formula  symmetry  system  method  remark  result  experiment
monoclinic ordered Na0.5Li0.5Ag3  C2/m  neutral Ag-on-Na antisite, 32-atom cell  GGA-PBE  -  electronic density of states near the Fermi level (within about 0.4 eV) 0.280 states/eV per atom  -
orthorhombic Ge4HfSi4V3  C222  -  LAK  doubtful: it includes the strain energy of another functional's geometry  mixing enthalpy with respect to F222 VSiGe and F222 HfSiGe 39.98 meV per atom  -
monoclinic Ni2PdPtSi4  Pm  neutral Si-on-Pt antisite, 32-atom cell, from the pure elements  r²SCAN+rVV10  doubtful: it includes the strain energy of another functional's geometry  formation energy 3.24 eV  -
BiSbSeTe2  -  neutral Bi-on-Se antisite in a sheet, 20-atom cell  GGA-PBEsol  doubtful  total magnetization of the cell 0.326 μ_B; maximum local spin moment 0.082 μ_B  -
rhombohedral MgN2Zr  R-3m  (10-10) facet, 4.7 Å film  HSE06@PBE  doubtful: the step to a band edge, which was taken from another method's bands, may not hold here  electron work function 3.65 eV  -
orthorhombic GeNiPdSi  Pmn21  -  r²SCAN  -  electronic density of states near the Fermi level (within about 0.2 eV) 0.280 states/eV per atom  -
trigonal AsIMg2  P3m1  neutral Mg self-interstitial, 36-atom cell  GGA-PBEsol  -  largest displacement magnitude among host-lattice atoms 0.286 Å  -
tetragonal BaMn2Sb2  I4/mmm  (101) facet, 4.2 Å film  GGA-PBEsol  not the ground state  specific surface energy 0.75 J m⁻²  -
tetragonal Ge2Mo  -  (101) facet, 9.3 Å film  r²SCAN  -  electronic density of states near the Fermi level (within about 0.2 eV) 0.521 states/eV per atom  -
C15 HfW2  -  neutral Hf-on-W antisite, 24-atom cell  GGA-PBEsol  -  electronic density of states near the Fermi level (within about 0.4 eV) 0.511 states/eV per atom  -
trigonal ordered Cd0.5Zn0.5S  P3m1  -  GGA-PBEsol  -  a 3.938 Å; lattice parameter c 13.06 Å  -
trigonal ordered W0.5Mo0.5Se2  P-3m1  substitutional vanadium impurity at the Mo site, 1 in 6  r²SCAN+rVV10  doubtful  total magnetization of the cell 0.500 μ_B; maximum local spin moment 0.276 μ_B  -
Nb2TaMoS4Se4  -  sheet  GGA-PBEsol  -  electronic density of states near the Fermi level (within about 0.4 eV) 0.577 states/eV per atom  -
trigonal ordered Si0.5Ge0.5  P3m1  substitutional S impurity at the Ge site (site 3 of 6), 1 in 18  GGA-PBEsol  doubtful: it includes the strain energy of another functional's geometry  ΔE_sub 1.15 eV  -
cubic CTi2  Fd-3m  -  PW91  -  electronic density of states near the Fermi level (within about 0.4 eV) 0.542 states/eV per atom  -
orthorhombic CoFe3  Pmma  (100) facet, 4.0 Å film  DFT-LDA  -  electronic density of states near the Fermi level (within about 0.2 eV) 1.099 states/eV per atom; spin polarisation near the Fermi level -49.17 %; maximum local spin moment 2.762 μ_B  -
orthorhombic Ge2Si2TiZr  F222  -  GGA-PBE  -  electronic density of states near the Fermi level (within about 0.2 eV) 0.367 states/eV per atom; arithmetic mean of the Voigt and Reuss shear moduli 92.07 GPa; modulus of elasticity (Hill average) 220.8 GPa  -
monoclinic HfS4Se4Sn3  Pm  -  PBE+D3(BJ)  -  a 8.726 Å; unit-cell edge length b 3.728 Å; lattice parameter c 8.870 Å; ρ_calc 5.653 g cm⁻³; mean distance to the closest neighbouring atom 2.615 Å; conventional unit-cell parameter β 94.92 °  -
beta-SiZr  Cmcm  -  PET-OMAD-S (machine-learned potential)  -  mean atomic volume 17.3 Å^3/atom  volume 17.49 Å³/atom (diffraction)
monoclinic Ga4GeS8  C2/m  (110) facet, 7.0 Å film  GGA-PBE  doubtful: the cells may differ in a second way, such as a distortion that only some of them made, so their differences needn't come from the stated change  electron affinity χ 4.50 eV  -
hexagonal Hf5Sc  P-62m  (10-10) facet, 9.5 Å film  SevenNet-l3i5 (machine-learned potential)  -  specific surface energy 1.43 J m⁻²  -
MoTaW  -  (100)-oriented film, about 8 Å thick (on the ordered crystal's own axes), with Nb for the outermost Mo  DFT-LDA  -  electronic density of states near the Fermi level (within about 0.2 eV) 1.107 states/eV per atom  -
Bi2Sb2Se3Te3  P1  neutral Te-on-Se antisite (next to 1 Bi and 2 Sb), 30-atom cell, from the pure elements  RPBE+D3  doubtful: it includes the strain energy of another functional's geometry  formation energy 0.32 eV  -
Ni  -  (111) facet, 9.9 Å film  GGA-PBE  -  electronic density of states near the Fermi level (within about 0.2 eV) 1.619 states/eV per atom; spin polarisation near the Fermi level -79.65 %; maximum local spin moment 0.679 μ_B  -
MgTe  -  (001)-oriented film, about 12 Å thick  GGA-PBE  -  electron affinity χ 4.30 eV  -
Ti3VSi2C2  P3m1  neutral C vacancy (next to 6 Ti), 32-atom cell, from the pure elements  r²SCAN+D3(BJ)-ATM  -  formation energy 3.00 eV  -
orthorhombic HfPdSi  Pnma  -  GGA-PBE  -  a 6.604 Å; unit-cell edge length b 3.883 Å; lattice parameter c 7.608 Å; ρ_calc 10.66 g cm⁻³; mean distance to the closest neighbouring atom 2.574 Å; min. internuclear distance 2.490 Å  a = 6.57, b = 3.874, c = 7.565 Å (diffraction, on the paper's own axes)
tetragonal Te8VZr  P422  -  GGA-PBEsol  -  formation enthalpy -0.40 eV per atom  -
hexagonal NTi  P63/mmc  substitutional C impurity at the N site, 1 in 18  DFT-LDA  doubtful: it includes the strain energy of another functional's geometry  ΔE_sub 2.76 eV  -
LiCu2VS4  P-42m  -  PET-OMAD-S (machine-learned potential)  -  bulk modulus 27 GPa  -
B6AsP2Sb3  P31m  -  GGA-PBE  doubtful  relative permittivity εr (electronic contribution, averaged over directions) 10.46; n∞ (orientational average) 3.235  -
monoclinic Ge2N8Si3Sn  Pm  -  MACE-MPA-0+D3(BJ) (machine-learned potential)  -  bulk modulus 159 GPa  -